When ordered Sc₀.₇₅Al₀.₂₅N (P-6m2) is calculated with LDA, the calculated direct band gap is 1.526 eV.

We ran PBEsol on CaB6 (Pm-3m) and found that its shear modulus (VRH average) is 84.16 GPa, its polycrystalline Young's modulus (Hill) is 213.4 GPa, its elastic stiffness c11 is 440.4 GPa, its elastic stiffness c12 is 9.61 GPa, its elastic stiffness c44 is 39.40 GPa and its Poisson's ratio (Voigt–Reuss–Hill average) is 0.268. Measurements on it find a Young's modulus of 451 GPa (CaB6 type).

When ScCuCr₂S₄ (scandium copper chromium sulfide) (P4/mmm) (2.5 GPa) is calculated with r2SCAN, the lattice constant a is 4.433 Å, the lattice parameter c is 6.570 Å, the density ρ is 4.382 g/cc, the mean NN distance is 2.310 Å, the shortest center-to-vertex distance in the S coordination polyhedron is 2.333 Å and the longest S bond length in the first coordination shell is 2.333 Å.

We ran rSCAN on Ta2CrN3 (P-6m2) (at 4 GPa) and found that its density of states within about 0.2 eV of the Fermi energy is 0.449 states/eV per atom.

When silver iodide (Fm-3m) is calculated with GFN1-xTB (tight binding), the Poisson's ratio (Voigt–Reuss–Hill average) is 0.370, the polycrystalline longitudinal sound velocity is 3.478 km/s, the transverse sound velocity vt of the polycrystalline aggregate is 1.578 km/s and the Debye temperature from elastic constants is 172.6 K. When AgI (phase not stated) is measured, the longitudinal speed of sound is 2.29 km/s (298 K), the transverse speed of sound is 0.88 km/s (298 K) and the Debye temperature is 134 K. When AgI (wurtzite, P63mc) is measured, the Poisson's ratio is 0.413 (298 K, Hill average of measured single-crystal constants, ultrasonic pulse).

We ran CHGNet 0.3.0 (machine-learned potential) on hexagonal WSi2 (P6422) and found that its elastic stiffness c44 is 12.01 GPa, its Poisson's ratio (Voigt–Reuss–Hill average) is 0.419, its polycrystalline longitudinal sound velocity is 4.124 km/s, its transverse sound velocity vt of the polycrystalline aggregate is 1.540 km/s and its Debye temperature from elastic constants is 217.9 K. As measured, WSi2 (I4/mmm) has a Poisson's ratio of 0.15 (single crystal, ultrasonic pulse echo at room temperature) and a Debye temperature of 715 K.

We ran PBE+D3(BJ) on SrHgPI (Pmm2) and found that its heat of formation is -0.79 eV per atom.

We ran TPSS on fluorite-type SiO2 (Fm-3m) (remark: doubtful: it includes the strain energy of another functional's geometry) and found that its ΔE relative to I4/mmm is 1212 meV per atom.

When zinc silicon nitride (P3m1) (+1% strain applied along the [0001] axis) is calculated with PBEsol (remark: without LO-TO splitting), the top zone-centre optical mode is 992 cm^-1.

When Eu₂MgO₃ (europium magnesium oxide) (Immm) (ε_biax = -2.4% in the (010) plane) is calculated with MACE-MPA-0 (machine-learned potential), the strain-induced change in total energy is 12.64 meV per atom and the mean in-plane stress σ∥ (positive = tensile) is -6.363 GPa.

We ran r2SCAN on gahnite (zinc aluminate) (ε_biax = -1.2% in the (001) plane) and found that its V/N is 9.3 Å³ per atom. Measurements on unstrained ZnAl2O4 (Fd-3m) find a volume of 9.44 Å³/atom (diffraction).

We ran PBEsol on IrCo₃GeSi₃ (R3) and found that its V/N is 11.6 Å³ per atom.

When 2H-tungsten ditelluride is calculated with rev-vdW-DF2, the density ρ is 9.540 g/cc, the mean NN distance is 2.737 Å, the lattice constant a is 3.536 Å, the lattice parameter c is 14.12 Å and the average Te-site bond length (3 nearest neighbors) is 2.737 Å. In experiments on WTe2 (Pmn21), the density is 9.43 g/cm³.

We ran HSE06@PBE on ordered CaHf₀.₅Zr₀.₅O₃ (P4/mmm) (lattice parameters set to Sr₂HfZrO₆ values) and found that its calculated direct band gap is 5.663 eV.

We ran PBEsol on Y2BiO2 (I4/mmm) (+0.75% biaxial strain in the (001) plane) and found that its strain-induced change in total energy is 1.307 meV per atom and its mean in-plane stress σ∥ (positive = tensile) is 1.391 GPa.

When tetragonal lead titanate is calculated with SCAN, the V/N is 12.7 Å³ per atom. In experiments on PbTiO3 (P4mm), the volume is 12.68 Å³/atom (298 K, diffraction).

When hcp Rh (P63/mmc) is calculated with PBE, the V/N is 14.1 Å³ per atom. In experiments on Rh (Fm-3m), the volume is 13.75 Å³/atom (diffraction).

We ran PBEsol on SrCaZr2O6 (P4/mmm) (remark: doubtful) and found that its mh* (harmonic average over directions) is 1.251 m_e.

When ordered W₀.₅Mo₀.₅N (P-3m1) (+3% equibiaxial strain in (0001), other strain components zero) is calculated with PET-OMat-S (machine-learned potential), the strain-induced change in total energy is 41.19 meV per atom and the mean in-plane stress σ∥ (positive = tensile) is 20.02 GPa.

We ran Tersoff (force field) on ordered Si₀.₅Ge₀.₅ (P3m1) (-0.75% strain applied along the [0001] axis) (remark: without LO-TO splitting) and found that its top zone-centre optical mode is 522 cm^-1. Experimentally, Si0.5Ge0.5 (diamond-type random alloy, Fd-3m) has a highest zone-centre phonon of 490 cm⁻¹ (film, 300 K, Raman scattering).

When Ga2CS (R3m) is calculated with MACE-MPA-0 (machine-learned potential), the V/N is 15.9 Å³ per atom.

When ordered Ge₀.₅Si₂.₅N₄ (Pm) is calculated with rev-vdW-DF2, the mh* (harmonic average over directions) is 1.048 m_e.

We ran SevenNet-l3i5 (machine-learned potential) on TaW4C5 (P-6m2) (+1.5% biaxial strain in the (0001) plane) and found that its strain-induced change in total energy is 10.64 meV per atom and its mean in-plane stress σ∥ (positive = tensile) is 10.32 GPa.

We ran PBE on magnesium phosphide (P-3m1) and found that its bulk modulus B0 is 60 GPa.

We ran PBE0@PBE on C₅SnN₈ (I-4) (9 GPa) and found that its calculated electronic band gap is 2.96 eV.

We ran PBEsol+D3(BJ) on fcc aluminum (ε_biax = +1% in the (001) plane) and found that its V/N is 15.8 Å³ per atom. In the lab, unstrained Al (Fm-3m) shows a volume of 16.41 Å³/atom (diffraction).

When Ta₂W₃Re intermetallic (Cmm2) is calculated with MACE-MPA-0 (machine-learned potential), the V/N is 16.6 Å³ per atom.

When CsAu₃Se₂ (cesium gold selenide) (P-3m1) (-2.25% equibiaxial strain in (10-10), other strain components zero) is calculated with GW (G₀W₀@PBE), the calculated direct band gap is 2.050 eV.

When NaYbS₂ (sodium ytterbium sulfide) (R-3m) (-2% strain applied along the [0001] axis) is calculated with r2SCAN (remark: 4f levels left out), the calculated electronic band gap is 2.79 eV. In the lab, unstrained NaYbS2 (R-3m) shows a band gap of 2.7 eV (optical absorption).

We ran r2SCAN on a 2D sheet of ordered HfS₁.₅Se₀.₅ and found that its ionisation energy is 6.25 eV.

When ScBN2 (P-62m) is calculated with r2SCAN+rVV10, the V/N is 10.7 Å³ per atom.

We ran PBEsol on Pb₂SnTiO₆ (lead tin titanium oxide) (P2₁/c) (remark: doubtful) and found that its me* is 0.70 m_e.